We ran GGA-PBEsol on TiNi2Al (space group Fm-3m) and found that its V/N is 12.4 Å³/atom.

We ran LAK on FeBiO3 (space group Pm-3m) (remark: not the ground state) and found that its largest atomic spin magnetic moment is 4.016 μ_B. Measurements on FeBiO3 (R3c) find an ordered moment of 3.75 μB (for Fe).

We ran GGA-PBEsol on Sc2PdGa2 (space group P4/mbm) (remark: without LO-TO splitting) and found that its top zone-centre optical mode is 297 1/cm.

We ran GW (G0W0 from HSE06) on 3R-CuGaO2 (+3.38% shear strain between [1-100] and [0001]) and found that its theoretical smallest valence-to-conduction band gap at the same k-point is 4.155 eV. Experiment gives unstrained CuGaO2 (Pna21) a band gap of 1.47 eV (powder, diffuse reflectance absorption edge).

When Cd3S2Te (space group Cm) is calculated with PBE0-1/3, the theoretical E_gap is 2.59 eV.

When RuNiCu (space group Imm2) (at 2.5 GPa) is calculated with SCAN, the V/N is 11.6 Å³/atom.

We ran PET-OMat-S (machine-learned potential) on Ti5Ir4Al (space group P4/mmm) (remark: without LO-TO splitting) and found that its top zone-centre optical mode is 316 1/cm.

When scheelite-type ZrGeO4 (-1% biaxial strain in the (001) plane) is calculated with GGA-PBEsol, the strain energy per atom is 3.291 meV/atom and the average in-plane stress (σxx + σyy)/2 (tensile > 0) is -4.790 GPa.

When Cu2HgSiTe4 (space group Pmn21) is calculated with SevenNet-l3i5 (machine-learned potential), the lowest Γ-point phonon frequency excluding acoustic modes (imaginary reported as negative) is 27.25 1/cm.

We ran PET-OMat-S (machine-learned potential) on RuPdP (space group F-43m) and found that its V/N is 14.6 Å³/atom.

When LaGaN2 (space group P3121) is calculated with r²SCAN, the V/N is 15.2 Å³/atom.

When SnMnS3 (space group P21/m) is calculated with GGA-PBEsol, the DOS within ~0.2 eV of EF is 0.373 states/eV per atom, the spin polarization around the Fermi energy is -55.08 % and the largest atomic spin magnetic moment is 2.658 μ_B.

When SmOBr (space group R-3m) is calculated with SevenNet-l3i5 (machine-learned potential), the lowest Γ-point phonon frequency excluding acoustic modes (imaginary reported as negative) is 61.85 1/cm.

When C12H16Cl2AgN4O8 (space group P-1) is calculated with r2SCAN+D3(BJ), the V/N is 9.7 Å³/atom.

When HfZrRu2N4 (space group P3m1) is calculated with PBEsol+DMFT, the theoretical E_gap is 0.00 eV.

When C32H34N2O2Se2 (space group P-1) is calculated with r2SCAN+D3(BJ) (remark: doubtful), the electron band mass is 2.81 m0.

We ran HSE on Co2P2O7 (space group C2/m) (spins 120° spiral) and found that its theoretical E_gap is 4.43 eV.

We ran GGA-PBEsol on rock-salt ZrC (space group Fm-3m) and found that its DOS within ~0.2 eV of EF is 0.152 states/eV per atom and its average band velocity magnitude at EF is 5.629 10⁵ m/s.

When CeAgCd2 (space group P42/mmc) is calculated with r²SCAN (remark: doubtful: it includes the strain energy of another functional's geometry), the energy relative to the ordered Fm-3m structure is 131.6 meV/atom.

When Ta2Ru (space group C2/m) (+2.4% uniaxial strain along [100], other dimensions held) is calculated with optB88-vdW, the DOS within ~0.2 eV of EF is 0.716 states/eV per atom.

We ran GGA-PBEsol on Pd4Al3Ga3 (space group P2/c) (remark: doubtful) and found that its DOS within ~0.4 eV of EF is 0.265 states/eV per atom.

When VWMoMn (space group P42/mmc) is calculated with GGA-PBEsol, the DOS within ~0.4 eV of EF is 0.624 states/eV per atom and the energy relative to the ordered F-43m structure is 9.285 meV/atom.

We ran HSE on CoPt5Zn4 (space group P4/mmm) (+1% biaxial strain in the (001) plane, other dimensions held) and found that its DOS within ~0.2 eV of EF is 0.209 states/eV per atom, its spin polarization around the Fermi energy is -5.18 % and its largest atomic spin magnetic moment is 2.476 μ_B.

When AlAgF6 (space group R-3) (-1% uniaxial strain along [0001]) is calculated with r²SCAN, the uniaxial stress σ (positive in tension) is -0.684 GPa.

We ran HSE on Y6NbSe12 (space group R-3) and found that its DOS within ~0.4 eV of EF is 0.419 states/eV per atom.

When CaH2S2 (space group P-3m1) is calculated with HSE, the theoretical smallest valence-to-conduction band gap at the same k-point is 5.043 eV.

When Cd7Al3 (space group C2/m) is calculated with PET-MAD-S 1.6 (machine-learned potential), the Voigt–Reuss–Hill shear modulus is 9.51 GPa, the VRH Young's modulus is 27.18 GPa, the ν_VRH is 0.430, the polycrystalline P-wave velocity is 3.277 km/s, the transverse sound velocity vt of the polycrystalline aggregate is 1.151 km/s and the elastic-constant Debye temperature TD is 143.3 K.

When ZrWCr4 (space group Pmma) is calculated with PET-OMat-S (machine-learned potential), the B0 is 215 GPa.

We ran mTASK on Ag3P11 (space group Cm) and found that its reciprocal of the direction-averaged inverse hole effective mass is 0.346 m0.

We ran GGA-PBEsol on FeNi9Zn2 (space group P4/mmm) (at 7.5 GPa) and found that its theoretical E_gap is 0.00 eV.

When UMn2 (space group Imma) is calculated with GGA-PBEsol, the DOS within ~0.2 eV of EF is 1.594 states/eV per atom.

When VTa2Se4 (space group C2/m) is calculated with BEEF-vdW, the DOS within ~0.2 eV of EF is 0.447 states/eV per atom, the spin polarization around the Fermi energy is 32.43 % and the largest atomic spin magnetic moment is 2.029 μ_B.